formula; space group; system; theory; remark; result; experiment
InAl3N2As2; P3m1; +1% biaxial strain in the (11-20) plane, other dimensions held; DFT-PBEsol; -; "mean nearest-neighbour distance 2.171 Å; shortest N nearest-neighbour distance 1.888 Å; longest N–X distance (X = first-shell neighbor) 2.192 Å"; -
YAu4; No. 139; -; DFT-PBEsol; -; V/N 19.7 A^3/atom; -
orthorhombic palladium monosilicide; -; ε_[001] = -3.6%, uniaxial; DFT-HSE06; without LO-TO splitting; highest phonon wavenumber at q = 0 (without LO–TO splitting) 385 cm-1; -
AlB4N4P; No. 160; -; DFT-r2SCAN; -; "a-axis length 2.816 Å; c-axis length 34.66 Å; theoretical density 3.291 g/cm3; mean nearest-neighbour distance 1.628 Å; shortest Al nearest-neighbour distance 1.777 Å; longest Al–X distance (X = first-shell neighbor) 1.890 Å"; -
BeHg2Zn2Se5; No. 119; -; HSEsol; -; calculated band gap 1.34 eV; -
LiCa2PSe; P4/mmm; -; DFT-PBEsol; doubtful; "ε_∞ (isotropic average) 7.135; orientationally averaged refractive index in the long-wavelength limit 2.671"; -
hollandite titanium(IV) oxide; No. 87; -; DFT-r2SCAN; doubtful: two programs disagree under PBEsol; "mean phonon thermal conductivity κ_ph at a temperature of 300 K 5.693 W m-1 K-1; lattice thermal conductivity κ_⊥ (normal to c) at 300 K 4.017 W m-1 K-1; lattice contribution to the c-axis thermal conductivity at 300 K 9.044 W m-1 K-1; directionally averaged lattice thermal conductivity at 300 K without isotope scattering 5.705 W m-1 K-1"; "TiO2 (P42/mnm): thermal conductivity 8.4 W/(m K) (polycrystal, 300 K, sample density 4.175 g/cm3), thermal conductivity 6.5 W/(m K) (in the basal plane, 295 K, time-domain thermoreflectance); TiO2 (rutile, P42/mnm): thermal conductivity 9.69 W/(m K) (single crystal, along c, 311 K, high vacuum apparatus)"
GaAlTe2; No. 187; -; DFT (LDA); -; "second-order elastic constant C33 29.98 GPa; second-order elastic constant C44 10.69 GPa; Poisson's ratio (Voigt–Reuss–Hill average) 0.238"; -
Ta3Nb3As3Sb2P; No. 5; biaxial ε_∥ = -2.25%, (001) plane; BEEF-vdW; -; "E_strain 22.68 meV/atom; average of the two in-plane principal stresses (tension taken as positive) -8.853 GPa"; -
Mn3Ga2Al; No. 65; +1.5% shear, axes [010] and [001]; mBEEF; -; magnetic moment 1.40 μB/atom; -
SrCa2As2; No. 164; -; r2SCAN+SOC; -; electron effective mass 0.71 mₑ; -
Ni2InAuSn2; No. 115; -; r2SCAN+rVV10; -; heat of formation -0.14 eV/atom; -